Sc-Ta-Ru compound ScTa2Ru3 (space group No. 123) by PET-OMAD-S (machine-learned potential) -> polycrystalline shear modulus in the Voigt-Reuss-Hill approximation 84.02 GPa, isotropic Young's modulus in the Voigt–Reuss–Hill (VRH) scheme 221.6 GPa, elastic modulus C11 313.6 GPa, elastic modulus C12 161.5 GPa, elastic modulus C13 151.1 GPa, elastic modulus C33 284.5 GPa
ordered ZnS0.25Se0.75 (space group No. 121), uniaxial [001] strain of +1% by r2SCAN -> cell parameter a 5.576 angstrom, c-axis lattice parameter 11.30 angstrom, density 5.016 g/cm3, mean NN distance 2.388 angstrom, minimum distance from Se to its nearest neighbors 2.447 angstrom, first-shell Se bond distance (max.) 2.458 angstrom
La2CuAgPt4Zn4 (space group P2/m) by LDA -> electronic density of states near the Fermi level (within about 0.4 eV) 0.445 states/eV per atom
AgCNS (space group No. 160), uniaxial [1-100] strain of +1.5% by r2SCAN -> volume per atom 22.8 Å^3/atom; vs measured: unstrained AgCNS (C2/c): volume 18.00 Å³/atom (293 K, diffraction)